First-principles data

1. B2 PdCu [Pm-3m]: PBEsol+SOC formation energy -0.11 eV/atom; vs measured: formation enthalpy -25.3 kJ/mol
2. Ba2Zn2PSbF2 [P4mm]: HSE06 formation energy -1.97 eV/atom
3. Li2CaI4 [Cmmm]: PET-OMAD-S+D3(BJ) (machine-learned potential) formation energy -1.71 eV/atom
4. orthorhombic Pt1 Si1 Ti1 [#62]: r2SCAN+rVV10 (remark: doubtful: it includes the strain energy of another functional's geometry) formation energy -1.09 eV/atom
5. tetragonal Ni1 Rh2 Sb1 [#139]: HSE06 formation energy -0.54 eV/atom
6. cubic As4 Sn3 [#215]: mBEEF formation energy -0.04 eV/atom
7. Ca2O2Cl3 [C2/m]: PBEsol formation energy -1.93 eV/atom
8. orthorhombic Cr1 Ni5 [#65]: LDA (remark: doubtful: it includes the strain energy of another functional's geometry) formation energy 0.03 eV/atom
9. InSe [F-43m]: r2SCAN+D3(BJ) formation energy -0.32 eV/atom; vs measured: InSe (R3m): formation enthalpy -118 kJ/mol (at 298 K)
10. monoclinic Bi1 Ge1 In1 [#8]: LDA formation energy 0.21 eV/atom
11. monoclinic ordered SrAl₀.₅In₁.₅ [#8]: HSE06 (remark: doubtful: it includes the strain energy of another functional's geometry) formation energy -0.46 eV/atom
12. monoclinic Ag1 Cs1 Li2 S4 Sn2 [#8]: HSE06 formation energy -0.76 eV/atom
13. trigonal Nb1 Re1 S3 Se1 [#156]: r2SCAN+D3(BJ) formation energy -0.82 eV/atom
14. LuWF6 [Fm-3m]: OFR2 formation energy -2.72 eV/atom
15. orthorhombic Au1 Br3 Cs2 Rb2 [#65]: r2SCAN+D4 formation energy -1.64 eV/atom
16. monoclinic Ag2 Mg1 Se3 Sn1 Te1 [#8]: PET-OMat-S (machine-learned potential) formation energy -0.45 eV/atom
17. cubic At1 Au1 [#216]: LDA+SOC formation energy 0.30 eV/atom
18. rhombohedral ordered In₀.₅Ga₀.₅F₃ [#148]: LDA formation energy -2.76 eV/atom
19. hexagonal Cu1 Mg5 [#189]: r2SCAN formation energy 0.03 eV/atom
20. orthorhombic Br1 I1 Lu2 S2 [#25]: r2SCAN+D3(BJ) formation energy -2.28 eV/atom
21. orthorhombic Li1 P3 Si2 [#44]: SevenNet-l3i5 (machine-learned potential) formation energy -0.33 eV/atom
22. tetragonal Al1 Ga1 O4 S2 Y2 [#107]: r2SCAN formation energy -2.83 eV/atom
23. monoclinic In5 O9 Y1 [#8]: WC (remark: doubtful: it includes the strain energy of another functional's geometry) formation energy -2.02 eV/atom
24. rhombohedral ordered Ge₁.₅Si₁.₅C [#160]: r2SCAN formation energy 0.44 eV/atom
25. NbPt3 [P4/mmm]: HSE06 (remark: doubtful: it includes the strain energy of another functional's geometry) formation energy -0.53 eV/atom
26. rhombohedral Ag1 C1 La2 [#166]: HSE06 formation energy -0.13 eV/atom
27. tetragonal K1 Li2 Rb1 Se2 [#99]: HSE06 (remark: doubtful: it includes the strain energy of another functional's geometry) formation energy -1.32 eV/atom
28. Ba2CuAl7 [P-4m2]: LDA formation energy -0.24 eV/atom
29. tetragonal Cd1 Ge1 K2 S4 [#82]: rMS-RPBEl formation energy -0.83 eV/atom
30. monoclinic Ga1 O4 Rb2 Sc1 [#10]: HSE06 formation energy -2.15 eV/atom
31. KCaBN2 [I-4m2]: PBEsol formation energy -0.75 eV/atom
32. monoclinic Ag3 Ni2 Pd5 [#6]: HSE06 (remark: doubtful) formation energy -0.10 eV/atom